DFT results

- monoclinic ordered FeS0.5Se0.5 (P2_1/m, #11): DFT (PBE) enthalpy of formation -0.17 eV/atom
- cubic Ga2NiLi (Fm-3m, #225): DFT (PBE) calculated electronic band gap 0.00 eV
- rhombohedral OsVNa2O6 (R-3, #148): DFT (PBEsol) mean atomic volume 10.6 Å³/atom
- GeHf3O8 (C2): r2SCAN+rVV10 average electron effective mass 0.68 m_0
- rhombohedral Pb4GeSeTe4 (R3m, #160), +1.6% biaxial (0001) strain at constant perpendicular cell length: DFT (PBEsol) strain energy 4.550 meV atom⁻¹, avg. in-plane stress (+ = tension) 1.505 GPa
- tetragonal AuCuAg (I4mm, #107): MS2 electronic density of states near the Fermi level (within about 0.2 eV) 0.295 states/eV per atom
- NiPS3, 2D form: DFT (PBEsol) (remark: not the ground state) mean nearest-neighbour distance 2.123 Å, geometric thickness (center to center of the outermost atoms) 2.983 Å, lattice parameter along the a axis 5.735 Å
- rhombohedral Cs6OBr4 (R-3c, #167), -2.25% biaxial (10-10) strain at constant perpendicular cell length: DFT (PBEsol) strain energy 4.417 meV atom⁻¹, avg. in-plane stress (+ = tension) -0.756 GPa
- Re4S3Se4Te (Cm): DFT-LDA electronic density of states near the Fermi level (within about 0.4 eV) 0.324 states/eV per atom
- Ca4P2O (I4/mmm), +0.75% biaxial strain in the (110) plane: GLLB-SC average electron effective mass 0.34 m_0
- cubic HfO2, at 6 gigapascals: HSE06@PBE calculated electronic band gap 5.66 eV [measured: HfO2 (phase not stated) at ambient pressure: band gap 5.8 eV (approximate)]
- trigonal ordered Cd0.5Zn0.5S0.5Se0.5 (P3m1, #156), +1% equibiaxial strain in (0001): Stillinger-Weber (force field) strain energy 2.020 meV atom⁻¹, avg. in-plane stress (+ = tension) 1.367 GPa
- TiVCN (P4/mmm), +2% uniaxial strain along [001]: GFN1-xTB (tight binding) mean atomic volume 8.9 Å³/atom
- trigonal NbSi5C3Ge3 (P3m1, #156), +1.2% equibiaxial strain in (0001): DFT (PBE) lattice parameter along the a axis 3.513 Å, c-axis length 18.29 Å, D_calc 4.139 g/cm3, mean nearest-neighbour distance 2.077 Å, smallest first-neighbour distance of carbon 1.859 Å, longest C bond length in the first coordination shell 2.101 Å
- Si4Ge2CSn (P3m1), P3m1 order with 27% unlike pairs: DFT (PBEsol) mean atomic volume 19.7 Å³/atom
- monoclinic ordered Ba0.5Sr0.5Hf0.5Ti0.5O3 (Cm, #8), -2% uniaxial strain parallel to [001]: DFT (PBE) mean atomic volume 13.4 Å³/atom
- rhombohedral InBSb2 (R3m, #160), at 1 gigapascals: r2SCAN meta-GGA mean atomic volume 25.8 Å³/atom
- cubic PbZrSn2O6 (Fm-3m, #225): r2SCAN meta-GGA hole effective mass (harmonic mean over directions) 0.510 m_0
- orthorhombic PtNa2O2 (Immm, #71), +1.2% equibiaxial strain in (001): DFT (PBEsol) average electron effective mass 0.88 m_0
- MgTiCo6C2 (P4/mmm): r2SCAN meta-GGA single-crystal elastic constant C44 86.24 GPa
- hexagonal TaP (P-6m2, #187), in the MoP lattice: WC+SOC calculated electronic band gap 0.00 eV [measured: unstrained TaP (I41md): band gap 0 eV (metallic, no gap)]
- cubic Na3SbS4, at 1 gigapascals: PBEsol+D3(BJ) hole effective mass (harmonic mean over directions) 0.904 m_0
- trigonal ZrTe2 (P-3m1, #164), in the IrTe2 lattice: optB88-vdW electronic density of states near the Fermi level (within about 0.2 eV) 0.404 states/eV per atom, mean carrier speed at the Fermi energy 4.625 10⁵ m/s
- trigonal TiSn4S2Se8 (P3m1, #156): r2SCAN meta-GGA calculated electronic band gap 0.41 eV
- trigonal Zn3CTe (P3m1, #156): MACE-MPA-0 (machine-learned potential) (remark: without LO-TO splitting) highest optical phonon frequency at Γ 338 cm^-1
- trigonal Ni5Ru3Ge2Si2 (P3m1, #156): r2SCAN meta-GGA electronic density of states near the Fermi level (within about 0.4 eV) 0.589 states/eV per atom
- orthorhombic AlGa2As3 (Imm2, #44), +1% uniaxial strain parallel to [010]: GFN1-xTB (tight binding) mean atomic volume 23.3 Å³/atom
- Ba2TiZrO6 (P4/mmm): DFT (PBEsol) mean atomic volume 13.6 Å³/atom
- orthorhombic SnZrSr2O6 (Pmm2, #25): DFT (PBEsol) calculated electronic band gap 2.63 eV
- SbB5P6 (Amm2): PET-MAD-S 1.6 (machine-learned potential) (remark: doubtful: it includes the strain energy of another functional's geometry) enthalpy of formation 0.37 eV/atom
- trigonal InCuS2 (P3m1, #156): DFT-LDA (remark: without LO-TO splitting) highest optical phonon frequency at Γ 340 cm^-1 [measured: InCuS2 (I-42d): highest zone-centre phonon 328 cm⁻¹ (infrared spectroscopy)]
- orthorhombic InB2Sb3 (Fmm2, #42): r2SCAN+rVV10 enthalpy of formation 0.70 eV/atom